Ca2Pt2GaSn3 (space group Cm), external pressure of 1 GPa by DFT-PBEsol → V/N 21 Å³ per atom
ordered Ge0.8Sn0.2Se0.4Te0.6 (space group R3m) by DFT-r2SCAN → V/N 27 Å³ per atom
CdZn3S2Te2 (space group R3m) by Stillinger-Weber (force field) → V/N 25 Å³ per atom
Ti2V2CN3 (space group Cmmm), uniaxial [001] strain of +1.2% by DFT-PBEsol → V/N 9 Å³ per atom
HgSe (mercury(II) selenide) (space group P3221), uniaxial [1-100] strain of +1.6% by DFT-PBEsol → V/N 26 Å³ per atom; vs measured: unstrained HgSe (F-43m): volume = 28.15 Å³/atom (diffraction)
La3TiAl2O9 (space group P-3m1), biaxially strained by -3% in the (11-20) plane by DFT-PBEsol → V/N 11 Å³ per atom
ordered In0.5Ga0.5Sb0.5As0.5 (space group Cm) by DFT-PBEsol → V/N 28 Å³ per atom
Fe3Ir2Ni5 (space group P3m1), uniaxial [0001] strain of +1.5% by PET-OMat-S (machine-learned potential) → V/N 12 Å³ per atom
Ga7AlTe2Se6 (space group P3m1) by rev-vdW-DF2 → V/N 26 Å³ per atom
CoPd5C2 (space group C2) by MACE-MPA-0 (machine-learned potential) → V/N 13 Å³ per atom
K2SBr3Cl3 (space group Fmm2) by SevenNet-0 (machine-learned potential) (remark: doubtful: it relaxed to a cell whose proportions differ from the given one's by over 8%) → V/N 30 Å³ per atom
NbW7 (space group P4/mmm), uniaxial [110] strain of +2.4% by DFT-r2SCAN → V/N 16 Å³ per atom
NaLuRhSb (space group P-42m) by PET-MAD-S 1.6 (machine-learned potential) → V/N 20 Å³ per atom
C2H4N2S2 (space group P21/c) by vdW-DF-cx → V/N 12 Å³ per atom
Sc3TiPd4 (space group I4/mmm), biaxially strained by -2% in the (001) plane by PET-MAD-S 1.6 (machine-learned potential) → V/N 17 Å³ per atom
C26H20N2O4Se4 (space group C2/c) by rVV10 → V/N 11 Å³ per atom
CaMnCl4 (space group P2/m) by rev-vdW-DF2 → V/N 25 Å³ per atom
BeSnGe2As4 (space group I-42m) by optPBE-vdW → V/N 25 Å³ per atom
Cu2ZnGeS4 (CZGeS) (space group Ama2) by PET-MAD-S 1.6 (machine-learned potential) → V/N 19 Å³ per atom
C5H8NO3PS (space group P21/c) by HSE06+D3(BJ) → V/N 10 Å³ per atom; vs measured: volume = 10.47 Å³/atom (180 K, diffraction)
ZnGe2O5 (space group C2/c) by rigid-ion Morse (force field) → V/N 11 Å³ per atom
PdTe (palladium monotelluride) (space group Fm-3m), biaxially strained by +1.5% in the (001) plane by PET-OMat-S (machine-learned potential) → V/N 22 Å³ per atom; vs measured: unstrained PdTe (P63/mmc): volume = 21.17 Å³/atom (diffraction)
TiMo3S6Te2 (space group P3m1) by r²SCAN+D3(BJ) → V/N 20 Å³ per atom
r-TiAl2, biaxially strained by -0.8% in the (100) plane by DFT-r2SCAN → V/N 16 Å³ per atom; vs measured: unstrained TiAl2 (Cmmm): volume = 16.09 Å³/atom (diffraction)